Simulation summary

[GGA-PBEsol] Na3MnCPO7 in P2_1/m, +1.6% uniaxial strain along [010], other dimensions held: largest on-site spin moment = 4.379 μB, E_strain = 0.755 meV atom⁻¹, uniaxial stress σ (positive in tension) = 1.538 GPa
[GFN1-xTB (tight binding)] ordered Sn0.3Si0.2Ge0.5 in R3m, -0.8% uniaxial strain along [0001]: E_strain = 0.477 meV atom⁻¹, uniaxial stress σ (positive in tension) = -0.760 GPa
[GGA-PBE] ordered AlSe0.5S0.5 in Pmn2_1, +0.5% uniaxial strain along [001]: longest Se bond length in the first coordination shell = 2.480 Å, mean transverse strain ε_trans = -0.228 %
[HSE06@PBE] KAlZr2O6 in Amm2, started as Cm: calculated band-gap energy = 4.81 eV
[PBE+D3(BJ)] NbMo3S8 in P-6m2, -1.5% biaxial strain in the (0001) plane: D(E) averaged from about 0.4 eV below to about 0.4 eV above EF = 0.189 states/eV per atom, E_strain = 7.474 meV atom⁻¹, mean in-plane normal stress in the tension-positive convention = -4.392 GPa
[rev-vdW-DF2] ordered W0.25Mo0.75O2 in Pmm2: harmonic mean of the directional hole effective masses = 0.497 m₀
[LDA] W3Ni2 in P4/mmm: D(E) averaged from about 0.2 eV below to about 0.2 eV above EF = 0.844 states/eV per atom
[r²SCAN] HfO2 in P42/nmc, -1.6% uniaxial strain along [100]: volume = 11.0 Å^3/atom; vs experimental value: unstrained HfO2 (P21/c): volume = 11.53 Å³/atom (diffraction)
[HSE06@PBE] RbAuSe in Cmcm, +1.5% biaxial strain in the (001) plane: calculated band-gap energy = 2.59 eV
[GGA-PBEsol] Pt3Cd3Ga2 in Pmm2 (remark: doubtful): D(E) averaged from about 0.2 eV below to about 0.2 eV above EF = 0.327 states/eV per atom
[r²SCAN] Y2O3 in R-3c, -2.4% biaxial strain in the (11-20) plane: electron band mass = 0.55 m₀
[LDA] SrSc2TiO6 in R3: volume = 11.8 Å^3/atom
[GGA-PBE] K3CrF7 in P4/mbm, +3% uniaxial strain along [100]: net magnetization = 0.18 Bohr magnetons per atom
[PET-OMat-S (machine-learned potential)] WRu2N3 in P-6m2: ΔEf = 0.33 eV/atom
[SevenNet-0 (machine-learned potential)] Sr3ZrTi2O9 in P-3m1: elastic constant C44 = 95.62 GPa
[r2SCAN+rVV10] FePtGeSi in P21 (remark: doubtful: it includes the strain energy of another functional's geometry): ΔEf = -0.10 eV/atom
[GGA-PBEsol] TiGeSi2N4O2 in P1, +2% uniaxial strain along [010] (remark: doubtful): electron band mass = 1.43 m₀
[r²SCAN] CdSnSb2 in I-42d: ΔEf = -0.09 eV/atom
[GGA-PBEsol] Cs2NaAgF6 in Fm-3m: ΔEf = -2.11 eV/atom
[PET-OMAD-S (machine-learned potential)] Tl3Pb in P63/mmc: ΔEf = 0.00 eV/atom
[r²SCAN] Al2NP in P-4m2 (remark: without LO-TO splitting): highest optical phonon frequency at Γ = 621 cm⁻¹
[GGA-PBEsol] NiAs-type MoN in P63/mmc, -4.5% uniaxial strain along [0001], other dimensions held: D(E) averaged from about 0.2 eV below to about 0.2 eV above EF = 0.440 states/eV per atom, avg. Fermi velocity vF = 7.144 10⁵ m/s, E_strain = 55.50 meV atom⁻¹, uniaxial stress σ (positive in tension) = -42.34 GPa
[r²SCAN] ordered MgGe0.5Sn0.5O3 in Cc: calculated band-gap energy = 2.70 eV
[optB88-vdW] TiWC in P3m1: calculated band-gap energy = 0.00 eV
[SevenNet-l3i5 (machine-learned potential)] ZrWAl6 in C2/m: ΔEf = -0.36 eV/atom
[Stillinger-Weber (force field)] Zn6STe5 in P-4m2: elastic constant C44 = 27.14 GPa, Hill-averaged Poisson ratio = 0.330, aggregate compressional wave velocity VP = 4.134 km s⁻¹, speed of sound (shear waves, polycrystal) = 2.083 km s⁻¹, elastic Debye temperature θD = 232.2 K
[r2SCAN+D3(BJ)] Sb4S3Te3 in C2/m, -1% biaxial strain in the (001) plane: E_strain = 1.154 meV atom⁻¹, mean in-plane normal stress in the tension-positive convention = -0.643 GPa
[GGA-PBE] TiCo in Pm-3m (remark: not the ground state): volume = 13.3 Å^3/atom
[PET-OMAD-S (machine-learned potential)] WMoIrO9 in P4mm (remark: without LO-TO splitting): highest optical phonon frequency at Γ = 891 cm⁻¹
[PBE+U] rhombohedral BiFeO3, -2% uniaxial strain along [0001]: calculated band-gap energy = 2.08 eV
[LDA] CuWMoAl in F-43m: D(E) averaged from about 0.2 eV below to about 0.2 eV above EF = 0.550 states/eV per atom, avg. Fermi velocity vF = 5.203 10⁵ m/s
[WC] fluorite-type LuH2 in Fm-3m: volume = 10.1 Å^3/atom; vs experimental value: volume = 10.62 Å³/atom (diffraction)